{"formula": "orthorhombic hafnium zirconium titanium oxide HfZr₂TiO₈", "sg": "C222", "case": "(001) plane strained biaxially by +3%, remaining dimensions unchanged", "xc": "DFT-r2SCAN", "mean NN distance [Å]": 2.051, "shortest Ti–X distance (X in the first shell) [Å]": 2.005, "first-shell Ti bond distance (max.) [Å]": 2.065}
{"formula": "orthorhombic TiGeO₄", "sg": "Cmmm", "case": "at p = 5 GPa", "xc": "DFT-PBEsol", "first-shell O bond distance (max.) [Å]": 1.966, "(V − V_0)/V_0 [%]": -2.093}
{"formula": "trigonal SiZrCrN₃", "sg": "P3m1", "xc": "MACE-MPA-0 (machine-learned potential)", "bulk modulus K [GPa]": 191}
{"formula": "TaNb6P7", "sg": "R-3m", "xc": "PET-MAD-S 1.6 (machine-learned potential)", "single-crystal elastic constant C44 [GPa]": 74.37}
{"formula": "rhombohedral SnGeSeTe", "sg": "R3m", "case": "(112̄0) plane strained biaxially by +1%, remaining dimensions unchanged", "xc": "PBE0@PBE", "theoretical electronic band gap [eV]": 1.1}
{"formula": "trigonal gold indium selenide AuInSe₂", "sg": "P3m1", "xc": "MACE-MPA-0 (machine-learned potential)", "remark": "without LO-TO splitting", "ω_max(Γ) [1/cm]": 183}
{"formula": "SrYMg4", "sg": "P63mc", "xc": "PET-OMat-S (machine-learned potential)", "G_VRH [GPa]": 16.66, "Young's modulus (Voigt–Reuss–Hill average) [GPa]": 42.80, "single-crystal elastic constant C11 [GPa]": 57.02, "single-crystal elastic constant C12 [GPa]": 23.22, "single-crystal elastic constant C13 [GPa]": 20.49, "single-crystal elastic constant C33 [GPa]": 55.37}
{"formula": "ordered W₀.₅Mo₀.₅Se₂", "case": "ultrathin sheet", "xc": "DFT-PBEsol", "IP [eV]": 5.3}
{"formula": "zinc-blende cadmium monosulfide", "xc": "DFT-PBE", "E_f [eV per atom]": -0.6, "observed": "formation enthalpy -147.6 kJ/mol, or -0.7651 eV/atom (powder, 298 K, oxide melt drop solution calorimetry)"}
{"formula": "ScZnAlC2", "sg": "P-4m2", "xc": "DFT-PBEsol", "lowest zone-center optical phonon frequency (negative if imaginary) [1/cm]": 78.22}
{"formula": "orthorhombic ordered Sn₀.₅Si₀.₅O₂", "sg": "Cmmm", "xc": "rigid-ion Morse (force field)", "V/N [Å³ per atom]": 10}
{"formula": "orthorhombic chromium titanium hafnium nitride CrTiHfN₃", "sg": "Imm2", "case": "under biaxial strain of +1% in the (001) plane", "xc": "DFT-PBEsol", "unit-cell edge length a [Å]": 3.069, "b lattice parameter [Å]": 4.360, "c lattice constant [Å]": 8.937, "ρ_calc [g/cc]": 8.897, "mean NN distance [Å]": 2.098, "shortest Hf–X distance (X in the first shell) [Å]": 2.161}
{"formula": "Ca2Cd2AlAs", "sg": "P-6", "xc": "DFT-r2SCAN", "DOS within ~0.4 eV of E_F [states/eV per atom]": 0.246}
{"formula": "cubic calcium monosilicide (CaSi)", "sg": "Fm3̄m", "xc": "PBE+D3(BJ)", "DOS within ~0.2 eV of E_F [states/eV per atom]": 1.887, "⟨v_F⟩ [10⁵ m/s]": 3.109, "relative energy vs. the Cmcm polymorph [meV atom⁻¹]": 802.8}
{"formula": "Mn2AuAl", "sg": "Pmmm", "case": "+0.75% biaxial strain in the (001) plane", "xc": "DFT-PBE", "magnetization M [μB/atom]": 1.6}
{"formula": "MgSiP2", "sg": "Pna21", "xc": "r2SCAN+D4", "V/N [Å³ per atom]": 21, "observed": "MgSiP2 (I-42d): volume 20.65 Å³/atom (diffraction)"}